Computed values

| crystal | space group | case | functional | remark | result | measured |
|---|---|---|---|---|---|---|
| wurtzite CdS | P63mc, no. 186 | Br incorporated on the S sublattice, 12.5% Br doping | PBE | - | calculated width of the largest electronic gap close to EF 0.962 eV; calculated ε(lowest unoccupied) − ε(highest occupied) 0.000 eV | undoped CdS (P63mc): band gap 2.42 eV |
| Sb2STe2 | R3m | - | PBE+D3(BJ) | - | calculated width of the largest electronic gap close to EF 0.441 eV; calculated ε(lowest unoccupied) − ε(highest occupied) 0.441 eV | - |
| YSc3InN5 | I4mm, no. 107 | Mg incorporated on the Y sublattice, 1 out of 5 | PBEsol | - | calculated width of the largest electronic gap close to EF 0.297 eV; calculated ε(lowest unoccupied) − ε(highest occupied) 0.000 eV | - |
| WSSe | - | Bi incorporated on the Se sublattice in a sheet, 25% Bi doping | PBEsol | doubtful: the moment doesn't fit the electron count, so bands are partly filled on this k-mesh | calculated width of the largest electronic gap close to EF 1.155 eV; calculated ε(lowest unoccupied) − ε(highest occupied) 0.000 eV | - |
| ScB3O6 | C2 | - | HSE06 | - | calculated width of the largest electronic gap close to EF 6.176 eV; calculated ε(lowest unoccupied) − ε(highest occupied) 6.176 eV | - |
| GeSi5N8 | R-3m, no. 166 | - | PBE+D2 | - | calculated width of the largest electronic gap close to EF 2.387 eV; calculated ε(lowest unoccupied) − ε(highest occupied) 2.387 eV | - |
| Y2TeO6 | R-3 | neutral H interstitial, 36-atom cell | PBEsol | - | calculated width of the largest electronic gap close to EF 1.886 eV; calculated ε(lowest unoccupied) − ε(highest occupied) 0.200 eV | - |
| shcherbinaite (V2O5) | - | - | LDA | - | calculated width of the largest electronic gap close to EF 1.636 eV; calculated ε(lowest unoccupied) − ε(highest occupied) 1.636 eV | band gap 2.24 eV (orthorhombic, semiconducting state, below transition temperature) |
| MgZn3O4 | P3m1, no. 156 | Cu incorporated on the Mg sublattice, 1 out of 4 | HSE06 | doubtful | calculated width of the largest electronic gap close to EF 2.773 eV | Mg0.25Zn0.75O (alloy, wurtzite, P63mc): band gap 3.8 eV (film, 300 K, optical absorption) |
| MgZnO2 | P3m1, no. 156 | neutral Zn-on-Mg antisite defect, 36-atom supercell at -1.5% (0001) epitaxial strain | WC | - | calculated width of the largest electronic gap close to EF 1.619 eV; calculated ε(lowest unoccupied) − ε(highest occupied) 1.619 eV | Mg0.5Zn0.5O (alloy): band gap 4.5 eV (film, metastable solid solution) |
| Sb2S3 | R-3m | I substituting for S (3-fold site), 1 in 21 | PBE+D3(BJ) | - | calculated width of the largest electronic gap close to EF 0.356 eV; calculated ε(lowest unoccupied) − ε(highest occupied) 0.000 eV | undoped Sb2S3 (orthorhombic, Pnma): band gap 1.7 eV (300 K) |
| Zr3TiO8 | I-42m, no. 121 | neutral H interstitial, 24 atoms per supercell | PBEsol | - | calculated width of the largest electronic gap close to EF 3.330 eV; calculated ε(lowest unoccupied) − ε(highest occupied) 0.084 eV | - |